Simulation summary

MACE-MPA-0 (machine-learned potential) predicts that InNbO4 (P2/c) has a mean atomic volume of 12.6 Å^3/atom. As measured, it has a volume of 11.96 Å³/atom (diffraction). r2SCAN gives Cu<sub>5</sub>CrAs (P4/mmm) (remark: not the ground state) an electronic DOS in a window of about ±0.2 eV centered on the Fermi energy of 0.479 states/eV per atom, a spin polarization near the Fermi level of 6.19 % and a highest spin moment of any atom of 3.335 μ_B. PBEsol gives SnZrCa<sub>2</sub>O<sub>6</sub> (Pm) (remark: doubtful) a hole conductivity effective mass (directional harmonic mean) of 1.629 m₀. LDA gives Cl (Cmce) (+2.25% uniaxial strain along [100], other dimensions held) a calculated bandgap energy of 2.49 eV. SevenNet-l3i5 (machine-learned potential) predicts that PdCoTi<sub>6</sub> (I4/mmm) (remark: doubtful: it relaxed to a cell whose proportions differ from the given one's by over 8%) has a Hill shear modulus of 29.49 GPa, a VRH-averaged elastic modulus E of 82.36 GPa, an elastic stiffness c11 of 202.6 GPa, an elastic stiffness c12 of 98.77 GPa, an elastic stiffness c13 of 116.2 GPa and an elastic stiffness c33 of 141.5 GPa. r2SCAN predicts that Zn<sub>4</sub>HgSeTe<sub>4</sub> (Cm) (P = 6 GPa) has a hole conductivity effective mass (directional harmonic mean) of 0.380 m₀. r2SCAN predicts that wolframite-type indium tantalate (-1% (010) biaxial strain) has a first-shell In bond distance (max.) of 2.237 Å and a (010) out-of-plane strain of 1.057 %. r2SCAN gives HfZr6In (Amm2) (-0.8% uniaxial strain along [001]) a unit-cell edge length a of 8.970 Å, a b-axis lattice constant of 6.410 Å, a lattice constant c of 19.04 Å, a mass density of 7.651 g/cm3, a ⟨d<sub>NN</sub>⟩ of 3.137 Å and a minimum distance from Zr to its nearest neighbors of 3.092 Å. r2SCAN+rVV10 predicts that ordered InAs<sub>0.2</sub>Sb<sub>0.8</sub> (R3m) (+1.5% (0001) biaxial strain) (remark: doubtful: the gap is so narrow that the bands may be crossed or inverted) has a calculated bandgap energy of 0.06 eV. TASK predicts that C10H4Br2N4S4 (P21/c) (at 2 GPa) has a hole conductivity effective mass (directional harmonic mean) of 1.144 m₀. MACE-MPA-0 (machine-learned potential) predicts that Sr2CdPBi (P21/m) (remark: without LO-TO splitting) has a highest-frequency Γ mode without LO–TO splitting of 306 1/cm. PBEsol predicts that ordered Mg<sub>0.4</sub>Cd<sub>0.6</sub>Te (I-4m2) has a K<sub>0</sub> of 39 GPa.